Simulation summary

| formula | space group | case | method | result | experiment |
|---|---|---|---|---|---|
| Th₄Ba₂LiRbCO₃F₁₂ | No. 12 | - | DFT-HSE06 | calculated least direct gap 2.96 eV | - |
| CrMnSrCsN₄ | No. 11 | - | DFT-r2SCAN | net moment 0.00 μB/atom | - |
| Pb3Hf2O10 | Pca21 | - | DFT-r2SCAN | density 9.64 g/cm³; energy above competing phases 18 meV/atom; cohesive energy 5.39 eV/atom | - |
| PtPd₂Co₂ | No. 139 | - | DFT-r2SCAN | bulk modulus 203 GPa | - |
| WTeS (11-28) | No. 186 | - | DFT-r2SCAN | surface energy 0.68 J/m2 | - |
| TaCoTe₂ | No. 53 | - | r2SCAN+rVV10 | energy of formation -0.30 eV/atom | - |
| Sn₇Cs₂₄As₂Te₂₃ | No. 1 | - | HSEsol | calculated band gap 1.62 eV | - |
| Ca₃NaSiS₃ | No. 217 | - | DFT-r2SCAN | bulk modulus 47 GPa | - |
| CuLu₂CsTeSe₃ | No. 63 | - | r2SCAN+rVV10 | bulk modulus 52 GPa | - |
| WOsIr2 | Cmcm | - | DFT-r2SCAN | mean energy of a set of vacancies 3.01 eV | - |
| HgAl2S4 | Fd-3m | - | NEVPT2 | energy of Co²⁺'s ⁴T1(F) band 0.79 eV; energy of Co²⁺'s ⁴T1(P) band 2.36 eV | - |
| WLiCsS₄ | No. 82 | - | HSE06+D3 | volume 26.7 Å³/atom | - |
| Nb₅TiC₄ | No. 12 | - | DFT-r2SCAN | bulk modulus 235 GPa | - |
| Lu2ZnGa2O7 | P63mc | - | DFT-r2SCAN | energy of formation -2.74 eV/atom | - |
| W₃Ni₂CaBa₆O₁₈ | No. 164 | - | DFT-r2SCAN | volume 14.1 Å³/atom | - |
| Mo₇Si₁₅O₄₈BP | No. 1 | - | r2SCAN+U | density 3.68 g/cm³ | - |
| Ba₂PN₃ | No. 63 | - | DFT-HSE06 | calculated band gap 2.61 eV | - |
| Sn₂Al₄Pd₄Ru | No. 164 | - | DFT-r2SCAN | energy of formation -0.63 eV/atom | - |
| Ga(OH)2F | P21/c | - | vdW-DF3-opt2 | energy of formation -1.70 eV/atom | - |
| hafnium(IV) nitride | No. 62 | - | DFT-HSE06 | calculated band gap 1.06 eV | Hf3N4 (cubic Th3P4 type, I-43d): band gap = 1.8 eV (nearly direct; spectroscopy combined with theory, soft X-ray spectroscopy) |
| silicon diselenide | No. 14 | - | r2SCAN+D4 | density 3.83 g/cm³; energy above competing phases -511 meV/atom | SiSe2 (phase not stated): density = 3.665 g/cm³ |
| Ba2H3(OH) | P21/m | (100) surface | r2SCAN+rVV10 | surface energy 0.49 J/m2 | - |
| hexagonal pentatitanium trisilicide | - | elements: metals | DFT-r2SCAN | energy of the cheapest swap of two unlike atoms 4.47 eV | - |
| BiSn₈In₁₅Zn₇MnSb₃₂ | No. 1 | - | r2SCAN+rVV10 | shear modulus 20 GPa; Young's modulus 53 GPa | - |
| MoSi₂O₇ | No. 9 | - | DFT-r2SCAN | shear modulus 26 GPa; Young's modulus 54 GPa | - |
| Hf₁₂Sc₁₆CsB₆S₂₄ | No. 10 | - | r2SCAN+rVV10 | volume 17.9 Å³/atom | - |
| ScGdRb₂O₄ | No. 13 | - | r2SCAN+rVV10 | net moment 0.00 μB/atom | - |
| Li₂Sr₄O₁₀ | No. 14 | - | derived from HSE06, and from the study of self-trapping (r2SCAN, with the carrier's self-interaction removed), with any spin-orbit correction | calculated band gap, with any spin-orbit shift, less the depth of the self-trapped hole's level 2.13 eV | - |
| NaLi2Ni2O4 | C2/m | - | r2SCAN+U | volume 10.4 Å³/atom | - |
| Cs2O | P-3m1 | - | optB86b-vdW | volume 32.9 Å³/atom | Cs2O (R-3m): volume = 33.10 Å³/atom (diffraction) |
| AlFeAc₂O₆ (10-14) | No. 148 | - | r2SCAN+U | ionization energy 5.86 eV | - |
| Pt₂Mg | No. 227 | neutral missing magnesium atom, Mg-rich conditions | DFT-r2SCAN | defect formation energy 1.23 eV | - |